Calculated properties

| Formula | Space group | Case | Functional | Remark | Result | experiment |
|---|---|---|---|---|---|---|
| Ra2ErMoO6 | Fm-3m, no. 225 | - | LDA (VWN) | - | density of states within about 0.2 eV of the Fermi level 1.320 states/eV per atom; spin polarisation near the Fermi level -88.75 %; largest spin moment on one atom 2.613 μB | - |
| IrPdSi | F-43m, no. 216 | - | RPA@r²SCAN | - | formation energy -0.5 eV/atom | - |
| ordered GeS0.25Se0.5Te0.25 | R3m, no. 160 | - | SOGGA11 | doubtful: it relaxed to a cell whose proportions differ from the given one's by over 8% | volume 21 Å³/atom | - |
| Pb3SnO6 | R-3, no. 148 | +2% uniaxial strain along [11-20], other dimensions held | PBEsol | - | calculated smallest direct gap 1.272 eV | - |
| ordered Hf0.5Zr0.5RuAs | P-4m2, no. 115 | - | PET-OMAD-S (machine-learned potential) | - | elastic constant C44 30.25 GPa; Poisson's ratio (Hill average) 0.418; longitudinal speed of sound in a polycrystal 4.554 km/s; transverse speed of sound in a polycrystal 1.713 km/s; elastic Debye temperature 219.6 K | - |
| TlCuHfSe3 | Cmcm | - | optB86b-vdW | doubtful: it includes the strain energy of another functional's geometry | formation energy -0.9 eV/atom | - |
| Ag2CdSiSeTe3 | Cm | -1.2% biaxial strain in the (100) plane | HISS | - | lowest optical phonon at the zone centre (negative if imaginary) 33.23 cm⁻¹ | - |
| BaNa2Y | P4/mmm | - | PBEsol | - | formation energy 0.3 eV/atom | - |
| V2W3C5 | Amm2, no. 38 | - | PBEsol | - | density of states within about 0.2 eV of the Fermi level 0.602 states/eV per atom; shear modulus (Hill average) 223.3 GPa; Young's modulus (Hill average) 554.4 GPa; Poisson's ratio (Hill average) 0.241; longitudinal speed of sound in a polycrystal 7.358 km/s; transverse speed of sound in a polycrystal 4.298 km/s | - |
| MoNi2 | Fd-3m, no. 227 | - | HSE06 | doubtful: a missing or small moment may come from starting with too little spin, or none | lowest optical phonon at the zone centre (negative if imaginary) 145.8 cm⁻¹ | - |
| Gd6TeO12 | R-3 | - | PBEsol | - | formation energy -3.1 eV/atom | - |
| silicon carbide (SiC) | Pnnm, no. 58 | - | LDA | - | volume 11 Å³/atom | SiC (R3m): volume = 10.33 Å³/atom (diffraction) |